Simulation summary

[PBEsol] tetragonal ordered In0.4Ga0.2Al0.4Sb (space group I-4m2): calculated smallest direct gap = 0.271 eV
[HSE06+D3] orthorhombic YCl3 (yttrium trichloride) (space group Pmmn): calculated smallest direct gap = 5.144 eV, median energy of the optical transitions = 10.35 eV
[DSH] rhombohedral Ag3 C6 Li1 Na2 (space group R32): calculated smallest direct gap = 4.880 eV, median energy of the optical transitions = 8.570 eV
[DD-r²SCANH] CAl4Cl6O (space group R3m), at 0.5 GPa: calculated smallest direct gap = 4.588 eV
[r²SCAN0] SiGeC2 (space group P3m1): calculated smallest direct gap = 5.302 eV
[HLE17] trigonal Cd5 S1 Se5 Zn1 (space group P3m1): calculated smallest direct gap = 1.529 eV
[rMS-RPBEl] triclinic ScPS4 (scandium thiophosphate) (space group P-1), -2.25% biaxial strain in the (001) plane: calculated smallest direct gap = 2.188 eV
[r²SCAN+D3(BJ)] monoclinic TeO2 (tellurium(IV) oxide) (space group C2/c), +3% shear strain between [100] and [010]: calculated smallest direct gap = 3.993 eV [measured: unstrained TeO2 (alpha-TeO2 (paratellurite), P41212): smallest direct gap = 3.79 eV (powder, diffuse reflectance spectroscopy)]
[rSCAN] Rb3SbTe4 (space group I-43m): calculated smallest direct gap = 0.988 eV
[r²SCAN+D3(BJ)] RuSb4 (space group C2221): calculated smallest direct gap = 0.535 eV
[HSE06] monoclinic ordered PbS0.4Se0.2Te0.4 (space group C2/m): calculated smallest direct gap = 0.978 eV
[HSE06] rhombohedral Ge1 In2 O6 Zn1 (space group R3), -2.4% uniaxial strain along [0001], other dimensions held: calculated smallest direct gap = 3.499 eV, energy relative to the unstrained cell = 4.746 meV/atom, uniaxial stress, positive in tension = -5.152 GPa
[TM] perfluoronaphthalene (C10F8), at 0.5 GPa: calculated smallest direct gap = 3.090 eV
[SCAN+rVV10] triclinic C14H16N2O6 (space group P-1): calculated smallest direct gap = 1.996 eV
[DD-RSH-CAM] trigonal Br1 Rh1 Te1 (space group P3m1): calculated smallest direct gap = 2.133 eV
[PBEsol] tetragonal B7 N1 P6 (space group I-4m2), +3% biaxial strain in the (001) plane, other dimensions held: calculated smallest direct gap = 0.506 eV
[PBEsol] tetragonal Ga2 Li1 P1 Se2 (space group I-4m2): calculated smallest direct gap = 1.300 eV
[DD-PBE0] triclinic C10H6F6N2O2 (space group P-1): calculated smallest direct gap = 5.748 eV
[HSE06] monoclinic ordered Pb2CdTe0.5S0.5Se2 (space group C2), +1.6% biaxial strain in the (100) plane: calculated smallest direct gap = 1.264 eV
[TASK] Ba3W2O9 (space group R-3m): calculated smallest direct gap = 3.646 eV
[vdW-DF-cx] Sc5AgSeS7 (space group R3m): calculated smallest direct gap = 1.457 eV
[MN12-SX] C7H5Br2NO2 (space group P-1), +3% uniaxial strain along [001]: calculated smallest direct gap = 3.841 eV
[DD-r²SCANH] CaV2O6 (space group C2/m): calculated smallest direct gap = 5.491 eV
[GW (G₀W₀@PBE)] Tl3AsS3 (space group R3m), +0.8% biaxial strain in the (0001) plane: calculated smallest direct gap = 1.310 eV